First-principles data

Ge₄Si₅C₃ [P3m1] (under an applied pressure of 2 GPa) was studied in PBE+D3(BJ), where its calculated VBM–CBM gap equals 0.0 eV.
Within HSE03, MgMnC₂O₆ [R3̄] is found to have a largest single-site spin moment (m_max) of 4.298 μ_B.
Within PBE0@PBE, Pd3P2S8 [P-3m1] (-1% biaxial strain in the (0001) plane) is found to have a calculated VBM–CBM gap of 3.2 eV. In the lab, Pd3P2S8 (P-3m1) shows an optical gap of 2.0 eV (roughly, at 300 K, from a Tauc plot of transmittance, on an exfoliated single crystal).
GeS [F4̄3m] was studied in optB88-vdW, where its ΔHf equals -0.1 eV atom⁻¹. Measurements on GeS (orthorhombic, Pnma) find a formation enthalpy of -69 kJ/mol.
Within DFT-PBEsol, InBAl₄N₆ [Cm] is found to have a density of 4.241 g/cm3, a ⟨dNN⟩ of 1.799 angstrom, a lattice parameter a of 11.52 angstrom, a lattice constant b of 3.082 angstrom, a c lattice constant of 7.239 angstrom and a β (conventional cell) of 104.6 degrees.
Pb₂TiSnO₆ [P4/mmm] (under an applied pressure of 2.5 GPa) was studied in DFT-PBE, where its lattice parameter a equals 4.039 angstrom, its c lattice constant equals 8.022 angstrom, its density equals 8.590 g/cm3, its ⟨dNN⟩ equals 2.146 angstrom and its avg. NN distance at the Ti site (6 neighbors) equals 1.989 angstrom.
Fe₂Co₅Ni [P4/mmm] (+1% axial strain in the [001] direction) was studied in DFT-PBEsol, where its lattice parameter a equals 2.437 angstrom, its c lattice constant equals 14.28 angstrom, its density equals 9.109 g/cm3, its ⟨dNN⟩ equals 2.437 angstrom, its min. Ni–1NN distance equals 2.437 angstrom and its distance from nickel to the furthest atom in its first coordination sphere equals 2.461 angstrom.
Within DFT-PBEsol, Ti [Im-3m] (at 2 GPa) is found to have an atomic volume of 16 Å3/atom. Experimentally, Ti (Im-3m) at ambient pressure has a volume of 17.68 Å³/atom (298 K, diffraction).
Within rVV10, BaSrTi₂O₆ [Pm] (remark: doubtful) is found to have a hole eff. mass (directional harmonic avg.) of 1.164 m_0.
TaNbO₅ [Pmc2₁] (-1.5% axial strain in the [100] direction) was studied in DFT-PBEsol (remark: doubtful), where its me* equals 0.64 m_0.
Within DFT-r2SCAN, In [I4₁/amd] (remark: without LO-TO splitting) is found to have a maximum zone-center phonon frequency (no LO-TO splitting) of 113 cm^-1.
CrFeBAs [Pmn2₁] was studied in DFT-PBE, where its atomic volume equals 11 Å3/atom.
Sc2TlP3 [P-6m2] (at 5 GPa) was studied in r2SCAN+rVV10 (remark: doubtful), where its DOS within ~0.2 eV of EF equals 0.244 states/eV per atom.
Within HSE03, ordered WS₀.₅Se₁.₅ [P3m1] is found to have a calculated minimum direct band gap of 1.606 eV.
Nb₂CN [C2/m] ((001) in-plane biaxial strain of -4.5%, no out-of-plane cell relaxation) was studied in DFT-PBE, where its ⟨dNN⟩ equals 2.118 angstrom, its min. N–1NN distance equals 2.118 angstrom and its distance from nitrogen to the furthest atom in its first coordination sphere equals 2.267 angstrom.
Within PET-MAD-S 1.6 (machine-learned potential), Sb₃AlB₂P₆ [P31m] (remark: without LO-TO splitting) is found to have a maximum zone-center phonon frequency (no LO-TO splitting) of 608 cm^-1.
hexagonal MnFeP was studied in AM05, where its total magnetic moment per atom equals 1.4 μB/atom.
Cu₆GaBi [P6̄m2] was studied in DFT-PBE, where its atomic volume equals 15 Å3/atom.
Within rSCAN, a sheet of Pt3SeS5 (+0.75% biaxial strain in its plane) is found to have an energy difference ΔE with respect to the unstrained lattice of 1.385 meV/atom and an average in-plane stress σ2D (+ tensile, − compressive) of 0.873 N/m.
Within LDA (VWN), Ru₂Co [P6₃/mmc] (remark: doubtful) is found to have a total magnetic moment per atom of 0.3 μB/atom.
Within DFT-PBEsol, ZrTiC2 [R-3m] is found to have a basal-plane resistivity scaling figure of merit (ρ0λ) of 28.31 10⁻¹⁶ Ω m² and a c-axis resistivity scaling figure of merit (ρ0λ) of 24.08 10⁻¹⁶ Ω m².
Within GW (G0W0@PBE), LiC [Immm] (+4.5% biaxial strain in the (001) plane) is found to have a calculated VBM–CBM gap of 5.8 eV.
GeBiSbTe₄ [R3m] (biaxially strained by -1% in the (0001) plane) was studied in DFT-PBEsol (remark: doubtful), where its DOS within ~0.2 eV of EF equals 0.239 states/eV per atom.
Within PBE0, a sheet of Ga6Te3Se2S (+3% uniaxial strain along a shortest lattice vector) is found to have a calculated minimum direct band gap of 2.325 eV.